Simulation summary

Within PET-OMat-S+D3(BJ) (machine-learned potential), SrCaS2O8 [R-3] (-1.6% uniaxial strain along [0001]) is found to have a volume of 12.9 Å³ per atom. RuNiCo4 [C2/m, No. 12] (using the RuIrCo4 cell parameters) was studied in DFT (r2SCAN), where its density of states within about 0.2 eV of the Fermi level equals 0.891 states/eV per atom, its spin polarisation near the Fermi level equals -58.35 % and its largest spin moment on one atom equals 2.134 μB. Within DFT-PBEsol, AgPd2Zn [Fm-3m] (started as I4/mmm) is found to have a volume of 14.7 Å³ per atom. Within DFT-PBEsol, cubic BaTiO3 [Pm-3m] is found to have a bulk modulus of 180 GPa. Measurements on BaTiO3 (Pm-3m) find a bulk modulus of 200 GPa (cubic perovskite). Within MACE-MPA-0 (machine-learned potential), NbCu7 [Fm-3m] is found to have a volume of 13.1 Å³ per atom. Ti4C2AsSe [P-6m2, No. 187] (using the Hf4C2AsSe cell parameters) was studied in DFT (r2SCAN), where its mean distance to the nearest neighbour equals 2.405 Å and its mean distance from the Ti site to its 3 nearest neighbours equals 2.283 Å. Within DFT (r2SCAN), Lu2C2N4O [C2/c, No. 15] (using the La2C2N4O cell parameters) is found to have a mean distance to the nearest neighbour of 1.586 Å and a mean distance from the Lu site to its 8 nearest neighbours of 2.578 Å. PbFCl-type LaSF (+1% equibiaxial strain in (001)) was studied in DFT (LDA), where its volume equals 18.3 Å³ per atom. In experiments on unstrained LaSF (P4/nmm), the volume is 19.09 Å³/atom (diffraction). Pt4AuNi5 [P4/mmm, No. 123] (spin-polarized, FM) was studied in DFT-PBEsol, where its net magnetic moment equals 0.45 μB per atom. Within DFT-PBEsol, V4AlB5 [Amm2, No. 38] (pressurized to 4.5 GPa) is found to have a density of states within about 0.2 eV of the Fermi level of 0.459 states/eV per atom. MnSnCl6 [P312, No. 149] (using the MgSnCl6 cell parameters) was studied in WC, where its calculated band gap equals 0.38 eV. Within r2SCAN+D3(BJ), C6H7FO3 [P1, No. 1] (pressurized to 1 GPa) is found to have a mean electron effective mass of 2.25 electron masses. Within PET-OMat-S (machine-learned potential), AgAl5 [P-3m1, No. 164] is found to have a lowest optical phonon at the zone centre (negative if imaginary) of 59.54 cm⁻¹. Within hybrid DFT (HSE06), Ta2Nb2Ni5 [Immm, No. 71] is found to have a formation energy of -0.05 eV per atom. Within mBEEF, Fe2PtAgNi4 [P4/mmm, No. 123] (remark: doubtful: it includes the strain energy of another functional's geometry) is found to have a formation energy of -0.06 eV per atom. Mn5Ga2Pb [I-4m2, No. 119] was studied in DFT (r2SCAN) (remark: not the ground state), where its volume equals 16.4 Å³ per atom.